DFT results

Within r2SCAN meta-GGA, Mn₆AuGaC₂ (P4/mmm, No. 123) (under biaxial strain of +1% in the (100) plane) is found to have a net magnetization of 1.87 μB per atom. PbAsO₃ (Fm3̄m, No. 225) (at a pressure of 2 GPa) was studied in MACE-MPA-0 (machine-learned potential), where its atomic volume equals 13.1 Å3/atom. As measured, unstrained SiO2 (P42/mnm) has an optical gap of 8.75 eV (single crystal, 290 K, optical absorption threshold). α-quartz SiO₂ (+2.4% biaxial strain in (0001), no Poisson relaxation) was studied in HSE06@PBE, where its calculated minimum direct energy gap equals 7.645 eV. Within WC, Sn5S2Se3 (Immm) (at 0.5 GPa) is found to have an atomic volume of 25.7 Å3/atom. Within PET-MAD-S 1.6 (machine-learned potential), NaScAl₄ (Pm, No. 6) is found to have a frequency of the lowest Γ-point optical mode (negative values denote imaginary frequencies) of 78.72 cm^-1. Within HSE06@PBE, a sheet of ZrPtS₂Se₂ (uniaxial ε = +4.5% along the shortest lattice translation) (remark: doubtful) is found to have an ionization energy of 6.29 eV. Within DFT (PBE), PtNiGeSi (P21) is found to have an a-axis length of 4.946 Å, a lattice constant b of 4.601 Å, a c-axis length of 5.147 Å, a crystallographic density D_x of 10.21 g/cm^3, an avg. NN distance r_NN of 2.425 Å and a β (conventional cell) of 99.95 °. MgSiO₃ (C2/m, No. 12) (+2% biaxial strain in (001), no Poisson relaxation) was studied in DFT-LDA, where its effective mass of electrons equals 0.37 m₀. BaCaTi2O6 (Pmm2) was studied in DFT (PBEsol), where its atomic volume equals 12.2 Å3/atom. Within DFT (PBE), KPtIn (F4̄3m, No. 216) is found to have a formation energy from the elements of -0.02 eV per atom. Within HSE06@PBE, CdInAlO₄ (Imma, No. 74) is found to have a calculated bandgap of 2.87 eV. Within PET-OMAD-S+D3(BJ) (machine-learned potential), GeS₂ (Ibam, No. 72) (remark: doubtful: it relaxed to a cell whose proportions differ from the given one's by over 8%; without LO-TO splitting) is found to have an ω_max(Γ) of 447 cm^-1. In experiments on unstrained AlP (zincblende, F-43m), the smallest direct gap is 3.62 eV (300 K, excitonic gap, photoluminescence). Within DFT (PBEsol), AlP (R3̄m, No. 166) (keeping the GaP lattice) is found to have a calculated minimum direct energy gap of 0.647 eV. As measured, VN (Fm-3m) has a Debye temperature of 527 K (NaCl type, 298 K, diffraction, X-ray Debye-Waller factors). As measured, VN (Fm-3m) has a Poisson's ratio of 0.256 (film, VRH average of measured elastic constants). As measured, VN (cubic, Fm-3m) has a C44 of 138 GPa (epitaxial single-crystal film on MgO(001), 1.2 um thick, SAW velocity directional variation). VN (Fm3̄m, No. 225) was studied in DFT-LDA, where its elastic modulus C44 equals 142.8 GPa, its ν_H equals 0.281, its polycrystalline longitudinal sound velocity equals 9.757 km/s, its isotropic aggregate V_S equals 5.389 km/s and its Debye temperature derived from elastic moduli equals 883.5 K. SrCo2P2 (I4/mmm) (+1.6% uniaxial strain along [001], other dimensions held) was studied in CHGNet 0.3.0 (machine-learned potential), where its E_strained − E_unstrained equals 0.862 meV per atom and its uniaxial stress σ (positive in tension) equals 1.050 GPa. Cu₂InGaO₄ (P3̄m1, No. 164) was studied in WC, where its effective mass of electrons equals 0.47 m₀. Mg3ZnO4 (Pm-3m) (+1.5% shear strain between [001] and [110]) was studied in HSEsol, where its calculated bandgap equals 4.09 eV. When unstrained TiO2 (anatase, I41/amd) is measured, the highest zone-centre phonon is 639 cm⁻¹ (powder, Raman). Within GFN1-xTB (tight binding), anatase (TiO₂) (+2.4% axial strain in the [001] direction) (remark: without LO-TO splitting) is found to have an ω_max(Γ) of 543 cm^-1. Tl₆Sb₅Bi (P4̄m2, No. 115) was studied in PET-OMAD-S (machine-learned potential) (remark: without LO-TO splitting), where its ω_max(Γ) equals 141 cm^-1. ordered Ge₀.₂₅Si₀.₇₅O₂ (Fmm2, No. 42) (at a pressure of 3 GPa) was studied in DFT (PBEsol), where its atomic volume equals 18.1 Å3/atom. InGaSeTe (Cm, No. 8) was studied in DFT (PBEsol), where its atomic volume equals 24.6 Å3/atom. Within r2SCAN meta-GGA, B2 CoAl (Pm3̄m, No. 221) (keeping the CoFe lattice) (remark: without LO-TO splitting) is found to have an ω_max(Γ) of 340 cm^-1. A sheet of ZrS₂ was studied in HSE06@PBE, where its ionization energy equals 6.93 eV. Li₂NbBiO₆ (R3, No. 146) (under biaxial strain of -0.5% in the (0001) plane) was studied in DFT (PBEsol), where its strain along the (0001) plane normal equals 0.204 %. Within PET-MAD-S 1.6+D3(BJ) (machine-learned potential), Y₂ScInN₄ (C2/m, No. 12) (remark: without LO-TO splitting) is found to have an ω_max(Γ) of 585 cm^-1. ordered SnS₀.₅Se₀.₅ (R3̄m, No. 166) was studied in DFT (PBEsol), where its formation energy from the elements equals -0.45 eV per atom. Within PBE0@PBE, YBi₂O₄Cl (P4/mmm, No. 123) (under biaxial strain of +1.5% in the (110) plane) is found to have a calculated minimum direct energy gap of 3.494 eV. AlNbO₄ (P2₁/c, No. 14) was studied in MACE-MPA-0 (machine-learned potential), where its atomic volume equals 9.7 Å3/atom. Within SevenNet-l3i5 (machine-learned potential), Sr₂PbTiO₆ (Fm3̄m, No. 225) is found to have a formation energy from the elements of -2.37 eV per atom. RuCoSn₈ (I4̄c2, No. 120) was studied in vdW-DF-cx, where its atomic volume equals 23.1 Å3/atom. When SrZrO3 (Pnma) at ambient pressure is measured, the volume is 13.79 Å³/atom (diffraction). Within rigid-ion Morse (force field), SrZrO₃ (P4mm, No. 99) (at a pressure of 9 GPa) (remark: doubtful) is found to have an atomic volume of 13.8 Å3/atom. Within HSE06@PBE, InGaAl₂P₄ (Cm, No. 8) is found to have a calculated minimum direct energy gap of 2.465 eV.